DFT results

* MoNbNaO6 in R3: HSE computed lowest direct bandgap 3.65 eV
* CsCuSe in Cmcm: HSE computed lowest direct bandgap 2.61 eV
* Cs2SiTe4 in C2/m: r2SCAN+rVV10 computed lowest direct bandgap 1.59 eV
* chalcopyrite AlAgS2 in I-42d: HSE computed lowest direct bandgap 3.16 eV [experimental value: band gap 3.13 eV (single crystal, room-temperature gap)]
* defect chalcopyrite ZnGa2S4 in I-4: HSE computed lowest direct bandgap 3.54 eV
* CsB3H8 in Fmm2: r²SCAN computed lowest direct bandgap 6.65 eV
* Cs2NaCoF6 in Fm-3m: HSE computed lowest direct bandgap 4.19 eV
* YLiS2 in R-3m: HSE computed lowest direct bandgap 4.01 eV, mass per unit volume 3.28 g/cm³